HISS predicts that GeS2 (I-42d) (+1.2% biaxial strain in the (110) plane) has a volume of 24 Å³ per atom. Measurements on unstrained GeS2 (I-42d) find a volume of 22.88 Å³/atom (diffraction).
PBEsol predicts that Li2CaMgBr4Cl2 (P1) (+1% uniaxial strain along [010]) has a volume of 24 Å³ per atom.
PBEsol gives Cu₃V₂O₈ (P-1, No. 2) (remark: doubtful: it relaxed to a cell whose proportions differ from the given one's by over 8%) a volume of 12 Å³ per atom. As measured, it has a volume of 11.98 Å³/atom (diffraction).
r²SCAN+SOC gives ordered In₀.₂Al₀.₄Ga₀.₄As (Imm2, No. 44) a volume of 24 Å³ per atom.
r2SCAN predicts that ordered Mg₀.₇₅Zn₀.₂₅Se₀.₅Te₀.₅ (R3m, No. 160) has a volume of 29 Å³ per atom.
PET-OMat-S (machine-learned potential) predicts that NiAg₇ (Fm-3m, No. 225) has a volume of 17 Å³ per atom.
PBEsol gives LuYO₄ (Cm, No. 8) a volume of 12 Å³ per atom.
r2SCAN predicts that V5WN6 (P-62m) has a volume of 9 Å³ per atom.
r2SCAN predicts that Mg₄Cd₂TeSe₅ (P1, No. 1) has a volume of 28 Å³ per atom.
Stillinger-Weber (force field) gives Cd₆SSeTe₄ (P3m1, No. 156) a volume of 31 Å³ per atom.
r2SCAN gives CsNaSe (P4₂/mmc, No. 131) a volume of 41 Å³ per atom. Experiment gives CsNaSe (P4/nmm) a volume of 33.56 Å³/atom (diffraction).
SOGGA11 gives TiNb₂Si₂ (P4/mbm, No. 127) a volume of 16 Å³ per atom.
PET-MAD-S 1.6 (machine-learned potential) gives Lu2Zr2O7 (C2/m) a volume of 16 Å³ per atom.
r²SCAN+SOC predicts that ordered Hf₀.₅Zr₀.₅Rh₃ (P4/mmm, No. 123) has a volume of 15 Å³ per atom.
HSE06 gives Nb₂Cr₃Mo (R-3m, No. 166) a volume of 14 Å³ per atom.
LDA predicts that TiNb4 (R-3m) has a volume of 17 Å³ per atom.
AM05 predicts that Ti₃Al₅ (Fmm2, No. 42) has a volume of 16 Å³ per atom.
LDA predicts that MgAlAsO (Pca2₁, No. 29) has a volume of 16 Å³ per atom.
r2SCAN predicts that CaTi₂Au₃ (P4/mmm, No. 123) (remark: doubtful) has a volume of 19 Å³ per atom.
PET-OMAD-S (machine-learned potential) gives Hf₄RhIn (P4/mmm, No. 123) (-1.2% equibiaxial strain in (001)) a volume of 20 Å³ per atom.
r2SCAN predicts that V₂Pd₅Rh (I4/mmm, No. 139) (remark: doubtful) has a volume of 14 Å³ per atom.
r2SCAN predicts that Li₂LaAlO₄ (I-42m, No. 121) has a volume of 11 Å³ per atom.
HSE12s predicts that Ag₂Cu (I4/mmm, No. 139) has a volume of 16 Å³ per atom.
MACE-MPA-0 (machine-learned potential) gives BaBeAsH (P3m1) a volume of 19 Å³ per atom.
WC predicts that AuCu3-type LaSn₃ has a volume of 27 Å³ per atom. In experiments on it, the volume is 27.17 Å³/atom (diffraction).
BEEF-vdW predicts that Zr3Ti3Ge2P (P-62m) has a volume of 18 Å³ per atom.
rVV10 gives Ti₃Sn₂S₅Se₅ (P3m1, No. 156) (P = 2 GPa) a volume of 22 Å³ per atom.
SevenNet-l3i5 (machine-learned potential) predicts that Cu₂InN (R-3m, No. 166) has a volume of 14 Å³ per atom.
PBEsol predicts that Mg4TaNbN6 (Cm) has a volume of 13 Å³ per atom.
r2SCAN predicts that Fr₂Cs₃HBr₄ (Cm, No. 8) has a volume of 47 Å³ per atom.
LDA predicts that defect chalcopyrite ZnGa₂Se₄ has a volume of 23 Å³ per atom.
MS-B86bl predicts that BaMgS₂O₈ (P-3m1, No. 164) has a volume of 15 Å³ per atom.